Computed values

Compound	Space group	System	Method	Result	measured
L12 LaPb$_3$	Pm$\bar{3}$m, no. 221	-	GGA-PBEsol	average volume per atom 29.6 A^3/atom	volume = 30.16 Å³/atom (diffraction)
rhombohedral Ga2 O4 Zn1	R3m, no. 160	-	MACE-MPA-0 (machine-learned potential)	average volume per atom 11.1 A^3/atom	-
cubic As1 H3 Mg3	Pm$\bar{3}$m, no. 221	lattice parameters set to Mg$_3$PH$_3$ values	GGA-PBEsol	mean nearest-neighbour distance 2.394 angstrom; mean bond length between the As site and its 6 nearest neighbours 2.394 angstrom	-
fcc Ru	-	-	r²SCAN	near-Fermi-level density of states (DOS, window half-width ≈ 0.2 eV) 1.004 states/eV per atom; average v$_F$ 7.213 10⁵ m/s	-
B2 MgTl	-	-	PET-MAD-S 1.6 (machine-learned potential)	average volume per atom 24.0 A^3/atom	volume = 23.88 Å³/atom (diffraction)
orthorhombic Ag3 Pd3 Sn2	Pmm2, no. 25	-	PET-OMat-S (machine-learned potential)	ΔE$_f$ -0.26 eV atom⁻¹	-
tetragonal In1 Lu1 N2	P4/mmm, no. 123	-	DFT-LDA	calculated bandgap 0.00 eV	-
tetragonal Fe2 Mn1 Ni3	P4/mmm, no. 123	-	GGA-PBEsol	near-Fermi-level density of states (DOS, window half-width ≈ 0.2 eV) 1.047 states/eV per atom; spin polarisation near the Fermi level 7.75 %; max. atomic spin moment m$_s$ 2.338 μB	-
rock salt PbSe	-	(110) plane strained biaxially by +1.6%	GW (G0W0 from PBE)	calculated bandgap 0.52 eV	unstrained PbSe (Fm-3m): band gap = 0.27 eV (approximate)
monoclinic Au1 O8 Sb1 W2	P2, no. 3	-	GGA-PBEsol	electron band mass 1.95 m_e	-
trigonal Ag1 Al3 Cu1	P3m1, no. 156	(0001) plane strained biaxially by -2.4%, remaining dimensions unchanged	GGA-PBEsol	mean nearest-neighbour distance 2.478 angstrom; min. Al–1NN distance 2.417 angstrom; distance from Al to its farthest first-shell neighbor 3.178 angstrom	-
ε-Ti2N	P42/mnm	+0.5% biaxial strain in the (001) plane	GGA-PBE	calculated bandgap 0.00 eV	-
orthorhombic O2 Sn1	Fddd, no. 70	-	r²SCAN	lattice parameter a 5.665 angstrom; unit-cell edge length b 11.30 angstrom; c-axis lattice parameter 17.22 angstrom; mass per unit volume 3.631 g/cm3; mean nearest-neighbour distance 1.925 angstrom; shortest Sn–X distance (X any atom) 1.916 angstrom	O2 Sn1 (tetragonal, hexagonal or orthorhombic): density = 6.95 g/cm³
monoclinic C4 Hf1 Ta3	C2/m, no. 12	(100) plane strained biaxially by +1%	GGA-PBEsol	average volume per atom 11.4 A^3/atom	-
trigonal Co4 Fe1 Mn1 Ni2	P3m1, no. 156	(0001) plane strained biaxially by -1%	PET-OMat-S (machine-learned potential)	average volume per atom 10.7 A^3/atom	-
Zn4Se3Te	Cm	+3% uniaxial strain along [010]	Stillinger-Weber (force field)	ΔE vs. the undeformed cell 6.500 meV atom⁻¹; axial stress under uniaxial loading (tensile positive) 2.766 GPa	-